We ran TPSS on ordered Ta0.25Nb0.75 (Pm-3n) (remark: doubtful) and found that its density of states within about 0.2 eV of the Fermi level is 1.264 states/eV per atom. When the tantalum vanadium nitride TaVN2 (P-3m1) is calculated with PBEsol, the density of states within about 0.2 eV of the Fermi level is 0.435 states/eV per atom and the mean Fermi velocity is 2.845 10⁵ m/s. When ordered Hf0.5Ti0.5N (Pmmn) (+0.75% biaxial strain parallel to (001)) is calculated with WC, the density of states within about 0.2 eV of the Fermi level is 0.376 states/eV per atom. We ran PBEsol on the zirconium molybdenum nitride ZrMoN2 (P4/mmm) (in the ZrTiN2 lattice) and found that its density of states within about 0.2 eV of the Fermi level is 0.632 states/eV per atom and its mean Fermi velocity is 5.244 10⁵ m/s. When the titanium aluminum oxide TiAlO3 (R3c) is calculated with PBEsol, the density of states within about 0.2 eV of the Fermi level is 0.499 states/eV per atom, the spin polarisation near the Fermi level is 99.55 % and the largest spin moment on one atom is 0.679 μB. When the cadmium tin sulfide Cd3SnS4 (Cmmm) is calculated with r²SCAN, the density of states within about 0.2 eV of the Fermi level is 0.112 states/eV per atom. When an ultrathin sheet of ordered NbS1.5Se0.5 (in the Mo2S3Se lattice) is calculated with PBE, the density of states within about 0.2 eV of the Fermi level is 0.841 states/eV per atom. When Cu3In5Al intermetallic (P3m1) (in the Pt3In5Al lattice) is calculated with PBEsol, the density of states within about 0.2 eV of the Fermi level is 0.344 states/eV per atom. When Au2PbCO (Amm2) is calculated with PBE+D3(BJ) (remark: doubtful), the density of states within about 0.2 eV of the Fermi level is 0.328 states/eV per atom. We ran PBEsol on the strontium manganese arsenide SrMn2As2 (P-3m1) (-2% biaxial strain parallel to (0001)) (remark: not the ground state) and found that its density of states within about 0.2 eV of the Fermi level is 0.742 states/eV per atom, its spin polarisation near the Fermi level is 9.84 %, its largest spin moment on one atom is 2.216 μB, its energy relative to the unstrained cell is 5.198 meV/atom and its mean in-plane stress, positive in tension is -2.283 GPa. Experiment gives unstrained SrMn2As2 (trigonal CaAl2Si2-type, P-3m1) an ordered moment of 3.6 μB (for Mn, neutron diffraction). We ran r²SCAN on the gold copper antimonide AuCuSb (Pmm2) (-1.5% biaxial strain parallel to (001)) and found that its density of states within about 0.2 eV of the Fermi level is 0.358 states/eV per atom. When Ga (I-43d) (-1% biaxial strain in the (111) plane) is calculated with PBE, the density of states within about 0.2 eV of the Fermi level is 0.427 states/eV per atom, the energy relative to the unstrained cell is 0.394 meV/atom and the mean in-plane stress, positive in tension is -0.526 GPa. When CoNiCu2 intermetallic (P3m1) (-0.8% biaxial strain parallel to (0001)) is calculated with PBEsol, the density of states within about 0.2 eV of the Fermi level is 0.658 states/eV per atom, the spin polarisation near the Fermi level is -34.55 %, the largest spin moment on one atom is 1.647 μB, the energy relative to the unstrained cell is 2.199 meV/atom and the mean in-plane stress, positive in tension is -3.457 GPa. When Hf5C2N3 (I4/mmm) is calculated with LDA, the density of states within about 0.2 eV of the Fermi level is 0.237 states/eV per atom. When Sn3Ge6Si (R3m) (+1% biaxial strain in the (0001) plane, other dimensions held) is calculated with LDA, the density of states within about 0.2 eV of the Fermi level is 0.044 states/eV per atom, the energy relative to the unstrained cell is 2.425 meV/atom and the mean in-plane stress, positive in tension is 1.457 GPa. We ran PBE on the copper zinc tin oxide Cu2ZnSnO4 (P-3m1) and found that its density of states within about 0.2 eV of the Fermi level is 0.632 states/eV per atom.